Simulation summary

[PBEsol+DMFT at 600 K, paramagnetic] titanium sesquioxide (Immm), double counting: following, bands: pbesol, kelvin: 600: paramagnetic DMFT band gap = 0.0 eV, m*/m_band (DMFT) = 1.59, DMFT electronic specific heat coefficient per formula unit = 16.6 mJ/(mol K²), maximum persistent local magnetic moment along one axis in the paramagnetic state (DMFT) = 0.28 Bohr magnetons, largest equal-time local moment along one axis in DMFT = 1.33 Bohr magnetons; vs experiment: Ti2O3 (corundum, R-3c): band gap 0.1 eV (earlier experiment)
[PBEsol+DMFT at 600 K with a fixed double counting, paramagnetic] Al6 Fe1 Ga2 (P-62m): paramagnetic DMFT band gap = 0.0 eV, m*/m_band (DMFT) = 1.50, DMFT electronic specific heat coefficient per formula unit = 15.0 mJ/(mol K²), largest equal-time local moment along one axis in DMFT = 1.65 Bohr magnetons, maximum persistent local magnetic moment along one axis in the paramagnetic state (DMFT) = 0.37 Bohr magnetons
[PBEsol+DMFT at 600 K with a fixed double counting, paramagnetic] Cr6 Sb1 Se5 (P-62m): paramagnetic DMFT band gap = 0.0 eV, largest equal-time local moment along one axis in DMFT = 4.08 Bohr magnetons, maximum persistent local magnetic moment along one axis in the paramagnetic state (DMFT) = 3.94 Bohr magnetons
[r2SCAN+DMFT at 600 K with a fixed double counting, paramagnetic] NiPd6Hg5 (P4/mmm), double counting: fixed, bands: r2scan, kelvin: 600: paramagnetic DMFT band gap = 0.0 eV, maximum persistent local magnetic moment along one axis in the paramagnetic state (DMFT) = 0.69 Bohr magnetons, largest equal-time local moment along one axis in DMFT = 1.02 Bohr magnetons
[PBEsol+DMFT at 600 K with a fixed double counting, paramagnetic] N2 Ti1 V1 (I4₁/amd), double counting: fixed, bands: pbesol, kelvin: 600: paramagnetic DMFT band gap = 0.0 eV, m*/m_band (DMFT) = 1.90, DMFT electronic specific heat coefficient per formula unit = 12.5 mJ/(mol K²), maximum persistent local magnetic moment along one axis in the paramagnetic state (DMFT) = 0.80 Bohr magnetons, largest equal-time local moment along one axis in DMFT = 1.91 Bohr magnetons
[r2SCAN+DMFT at 600 K with a fixed double counting, paramagnetic] C1 N1 Ti2 (R-3m): paramagnetic DMFT band gap = 0.0 eV, m*/m_band (DMFT) = 1.10, DMFT electronic specific heat coefficient per formula unit = 3.4 mJ/(mol K²), largest equal-time local moment along one axis in DMFT = 1.46 Bohr magnetons, maximum persistent local magnetic moment along one axis in the paramagnetic state (DMFT) = 0.10 Bohr magnetons
[PBEsol+DMFT at 600 K with a fixed double counting, paramagnetic] Cr3 Mn1 Sn1 V1 (P3m1), double counting: fixed, bands: pbesol, kelvin: 600: paramagnetic DMFT band gap = 0.0 eV, maximum persistent local magnetic moment along one axis in the paramagnetic state (DMFT) = 3.16 Bohr magnetons, largest equal-time local moment along one axis in DMFT = 3.54 Bohr magnetons
[r2SCAN+DMFT at 600 K with a fixed double counting, paramagnetic] C4 Mn8 Mo9 Nb3 (R32), double counting: fixed, bands: r2scan, kelvin: 600: paramagnetic DMFT band gap = 0.0 eV, DMFT persistent local moment = 1.92 Bohr magnetons, DMFT instantaneous local magnetic moment = 2.77 Bohr magnetons
[PBEsol+DMFT at 600 K with a fixed double counting, paramagnetic] Pd2 Si2 Ti1 V1 (P2₁/m), double counting: fixed, bands: pbesol, kelvin: 600: paramagnetic DMFT band gap = 0.0 eV, m*/m_band (DMFT) = 1.68, DMFT electronic specific heat coefficient per formula unit = 20.4 mJ/(mol K²), maximum persistent local magnetic moment along one axis in the paramagnetic state (DMFT) = 0.99 Bohr magnetons, largest equal-time local moment along one axis in DMFT = 2.17 Bohr magnetons
[r2SCAN+DMFT at 600 K with a fixed double counting, paramagnetic] Fe5 La1 P3 (P4mm): paramagnetic DMFT band gap = 0.0 eV, largest equal-time local moment along one axis in DMFT = 2.43 Bohr magnetons, maximum persistent local magnetic moment along one axis in the paramagnetic state (DMFT) = 2.08 Bohr magnetons
[PBEsol+DMFT at 600 K with a fixed double counting, paramagnetic] Ba1 Ga3 Mn1 (Pm-3m), double counting: fixed, bands: pbesol, kelvin: 600: paramagnetic DMFT band gap = 0.0 eV, m*/m_band (DMFT) = 1.36, DMFT electronic specific heat coefficient per formula unit = 4.9 mJ/(mol K²), maximum persistent local magnetic moment along one axis in the paramagnetic state (DMFT) = 0.52 Bohr magnetons, largest equal-time local moment along one axis in DMFT = 2.11 Bohr magnetons
[PBEsol+DMFT at 600 K, paramagnetic] Mn1 N1 Ta1 (P4/nmm), double counting: following, bands: pbesol, kelvin: 600: paramagnetic DMFT band gap = 0.0 eV, m*/m_band (DMFT) = 4.01, DMFT electronic specific heat coefficient per formula unit = 66.3 mJ/(mol K²), DMFT persistent local moment = 1.81 Bohr magnetons, DMFT instantaneous local magnetic moment = 2.58 Bohr magnetons
[PBEsol+DMFT at 600 K with a fixed double counting, paramagnetic] Co2 Cu3 La1 (P6/mmm), double counting: fixed, bands: pbesol, kelvin: 600: paramagnetic DMFT band gap = 0.0 eV, m*/m_band (DMFT) = 2.28, DMFT electronic specific heat coefficient per formula unit = 66.5 mJ/(mol K²), maximum persistent local magnetic moment along one axis in the paramagnetic state (DMFT) = 0.79 Bohr magnetons, largest equal-time local moment along one axis in DMFT = 1.56 Bohr magnetons
[PBEsol+DMFT at 600 K with a fixed double counting, paramagnetic] Ca1 Cu4 La1 Ni6 (P6/mmm), double counting: fixed, kelvin: 600: paramagnetic DMFT band gap = 0.0 eV, m*/m_band (DMFT) = 1.50, DMFT electronic specific heat coefficient per formula unit = 25.9 mJ/(mol K²), maximum persistent local magnetic moment along one axis in the paramagnetic state (DMFT) = 0.10 Bohr magnetons, largest equal-time local moment along one axis in DMFT = 0.98 Bohr magnetons
[r2SCAN+DMFT at 600 K with a fixed double counting, paramagnetic] Ga2 Mn3 V3 (Pn-3m), double counting: fixed, bands: r2scan, kelvin: 600: paramagnetic DMFT band gap = 0.0 eV, maximum persistent local magnetic moment along one axis in the paramagnetic state (DMFT) = 1.20 Bohr magnetons, largest equal-time local moment along one axis in DMFT = 2.35 Bohr magnetons
[r2SCAN+DMFT at 600 K with J = 0.95 eV and a fixed double counting, paramagnetic] Al3 C3 Hf2 Mn4 (Cmcm), j: 0.95, double counting: fixed, bands: r2scan, kelvin: 600: paramagnetic DMFT band gap = 0.0 eV, maximum persistent local magnetic moment along one axis in the paramagnetic state (DMFT) = 0.79 Bohr magnetons, largest equal-time local moment along one axis in DMFT = 2.20 Bohr magnetons
[PBEsol+DMFT at 600 K with a fixed double counting, paramagnetic] C8 Nb1 (P6/mmm), double counting: fixed, bands: pbesol, kelvin: 600: paramagnetic DMFT band gap = 0.0 eV, m*/m_band (DMFT) = 1.50, DMFT electronic specific heat coefficient per formula unit = 13.0 mJ/(mol K²), maximum persistent local magnetic moment along one axis in the paramagnetic state (DMFT) = 0.60 Bohr magnetons, largest equal-time local moment along one axis in DMFT = 1.72 Bohr magnetons
[PBEsol+DMFT at 600 K with a fixed double counting, paramagnetic] full-Heusler Mn₂TiAl, double counting: fixed, bands: pbesol, kelvin: 600: paramagnetic DMFT band gap = 0.0 eV, m*/m_band (DMFT) = 3.20, DMFT electronic specific heat coefficient per formula unit = 53.7 mJ/(mol K²), maximum persistent local magnetic moment along one axis in the paramagnetic state (DMFT) = 1.60 Bohr magnetons, largest equal-time local moment along one axis in DMFT = 2.48 Bohr magnetons
[PBEsol+DMFT at 600 K with a fixed double counting, paramagnetic] Al5 Co1 Fe2 (P4/mmm), double counting: fixed, bands: pbesol, kelvin: 600: paramagnetic DMFT band gap = 0.0 eV, m*/m_band (DMFT) = 1.57, DMFT electronic specific heat coefficient per formula unit = 15.4 mJ/(mol K²), maximum persistent local magnetic moment along one axis in the paramagnetic state (DMFT) = 0.34 Bohr magnetons, largest equal-time local moment along one axis in DMFT = 1.61 Bohr magnetons
[r2SCAN+DMFT at 600 K with a fixed double counting, paramagnetic] C1 Mn1 V1 (P4/mmm), double counting: fixed, bands: r2scan, kelvin: 600: paramagnetic DMFT band gap = 0.0 eV, maximum persistent local magnetic moment along one axis in the paramagnetic state (DMFT) = 2.32 Bohr magnetons, largest equal-time local moment along one axis in DMFT = 2.92 Bohr magnetons
[r2SCAN+DMFT at 600 K with a fixed double counting, paramagnetic] Fe8 Nb3 Zr1 (P-3m1): paramagnetic DMFT band gap = 0.0 eV, largest equal-time local moment along one axis in DMFT = 1.99 Bohr magnetons, maximum persistent local magnetic moment along one axis in the paramagnetic state (DMFT) = 0.84 Bohr magnetons
[r2SCAN+DMFT at 600 K with a fixed double counting, paramagnetic] MoCrB4 (P3m1), double counting: fixed, bands: r2scan, kelvin: 600: paramagnetic DMFT band gap = 0.0 eV, maximum persistent local magnetic moment along one axis in the paramagnetic state (DMFT) = 1.01 Bohr magnetons, largest equal-time local moment along one axis in DMFT = 2.15 Bohr magnetons
[PBEsol+DMFT at 600 K with U = 5.5 eV, paramagnetic] Ag1 F3 Rb1 (Pm-3m), u: 5.5, double counting: following, kelvin: 600: paramagnetic DMFT band gap = 1.2 eV, maximum persistent local magnetic moment along one axis in the paramagnetic state (DMFT) = 0.90 Bohr magnetons, largest equal-time local moment along one axis in DMFT = 0.94 Bohr magnetons
[PBEsol+DMFT at 600 K with a fixed double counting, paramagnetic] CoPd6AuSe4S4 (P-4), double counting: fixed, bands: pbesol, kelvin: 600: paramagnetic DMFT band gap = 0.0 eV, m*/m_band (DMFT) = 1.32, DMFT electronic specific heat coefficient per formula unit = 16.3 mJ/(mol K²), maximum persistent local magnetic moment along one axis in the paramagnetic state (DMFT) = 1.19 Bohr magnetons, largest equal-time local moment along one axis in DMFT = 1.56 Bohr magnetons